DFT results

With DFT (r2SCAN), we obtain for WMo2N [C2/m] a formation energy of -0.22 eV per atom. Calculations on Zn2Ga2O5 [I4/mmm, No. 139] with DFT (r2SCAN) yield a formation energy of -1.68 eV per atom. Calculations on CaCoCrWSe6 [P1, No. 1] with DFT (r2SCAN) yield a formation energy of -0.83 eV per atom. In the lab, Li3AlN2 (Ia-3) shows a formation enthalpy of -568 kJ/mol (298 K, calorimetry). Calculations on Li3AlN2 [Ia-3] with DFT (r2SCAN) yield a formation energy of -0.99 eV per atom. With DFT (r2SCAN), we obtain for Ti3Rh5 [Pbam, No. 55] a formation energy of -0.84 eV per atom. Calculations on Mn2Ga6P [P2221] with DFT (r2SCAN) yield a formation energy of -0.17 eV per atom. Calculations on Sc2WTe5 [P312, No. 149] with r2SCAN+rVV10 yield a formation energy of -0.89 eV per atom. With DFT (r2SCAN), we obtain for KCaGd3Y2O5Cl6 [P31m] a formation energy of -3.09 eV per atom. Experiment gives NbO2 (I41/a) a formation enthalpy of -796 kJ/mol, or -2.75 eV/atom (298 K, thermochemical tables). Calculations on NbO2 [P21/c] (no spin) with DFT (r2SCAN) yield a formation energy of -2.75 eV per atom. With r2SCAN+rVV10, we obtain for niobium monophosphide (NbP) [P6_3/mmc, No. 194] a formation energy of -1.07 eV per atom. Calculations on NiInGe [R-3m, No. 166] with DFT (r2SCAN) yield a formation energy of -0.15 eV per atom. With r2SCANh, we obtain for CaY2O4 [Fd-3m, No. 227] a formation energy of -3.64 eV per atom.